Simulation summary

| crystal | space group | case | experimental value | functional | remark | V/N [Å³ per atom] |
|---|---|---|---|---|---|---|
| thallium lead iodide (Tl2PbI4) | C2/m | - | - | r2SCAN | - | 44.2 |
| IrAu2 intermetallic | I4/mmm | - | - | r2SCAN | - | 16.4 |
| barium tin oxide (Ba2SnO4) | Pbam | - | Ba2SnO4 (I4/mmm): volume = 16.17 Å³/atom (diffraction) | PET-OMat-S (machine-learned potential) | - | 17.6 |
| AlBNP | Pmm2 | -1.2% uniaxial strain along [001] | - | r2SCAN | - | 11.1 |
| barium tin fluoride (BaSnF4) | Amm2 | - | - | r2SCAN | - | 19.1 |
| silver tin fluoride (AgSnF6) | P-1 | (001) plane strained biaxially by -1.5% | unstrained AgSnF6 (P-1): volume = 14.73 Å³/atom (diffraction) | PBEsol | doubtful: two programs disagree under PBEsol | 15.1 |
| AlSiTe | R-3m | - | - | LDA | - | 26.5 |
| magnesium zirconium titanium nitride (Mg3Zr2TiN6) | C2/m | - | - | PBEsol | - | 10.8 |
| tungsten tantalum vanadium carbide (WTa2V3C3) | P3m1 | - | - | PBEsol | - | 11.9 |
| rubidium indium thallium selenide (RbIn2TlSe4) | P-6m2 | - | - | MS2 | - | 27.5 |
| potassium yttrium bismuth selenide (K2YBiSe4) | P2/m | - | - | PBEsol | - | 29.0 |
| K2Li3I5 | C2/m | - | - | r2SCAN | - | 34.9 |
| cadmium hafnium nitride (CdHfN2) | R-3m | - | - | r2SCAN | - | 12.7 |
| BaOsO3 | Pm-3m | at 12 GPa | - | r2SCAN | - | 12.3 |
| Ba2BiTaO6 | R-3 | -2% biaxial strain in the (10-10) plane | - | PBEsol | - | 15.2 |
| Nb3CuAu2Zn6 intermetallic | Cmmm | -1.2% uniaxial deformation along [010] | - | PBEsol | - | 14.9 |